According to DFT-HSE06, HgZnBeSe3 [Cm] has a volume per atom of 23 Å3/atom.
At the DFT-r2SCAN level, Cd3STe2 [Imm2] shows a volume per atom of 32 Å3/atom.
According to DFT-HSE06, Nb2Ti [Cmcm] has a volume per atom of 18 Å3/atom.
At the PET-OMAD-S (machine-learned potential) level, TaW5Mo4 [P4/mmm] (-1.5% biaxial strain in the (001) plane) shows a volume per atom of 15 Å3/atom.
At the rev-vdW-DF2 level, Pt2TiS6 [R-3] (under 1.5 GPa) shows a volume per atom of 18 Å3/atom.
According to HSEsol+SOC, CaBr2 [Pnma] has a volume per atom of 33 Å3/atom. As measured, CaBr2 (Pnnm) has a volume of 32.74 Å³/atom (diffraction).
According to DFT (LDA), SiSe [Imma] has a volume per atom of 25 Å3/atom.
At the DFT-PBEsol level, Sc3SbIn2F14 [Imm2] (under 20 GPa) shows a volume per atom of 13 Å3/atom.
At the DFT-r2SCAN level, SnPdTeSe3 [P21] (ε_[010] = -1%, uniaxial) shows a volume per atom of 27 Å3/atom.
At the DFT-PBEsol level, Cu2C3S3 [P-1] (under 6 GPa) shows a volume per atom of 12 Å3/atom.
According to PET-MAD-S 1.6 (machine-learned potential), SnAuSb [P213] (+2% (001) biaxial strain) has a volume per atom of 25 Å3/atom.
At the PET-OMAD-S (machine-learned potential) level, MgSr2Te3 [P-3m1] shows a volume per atom of 32 Å3/atom.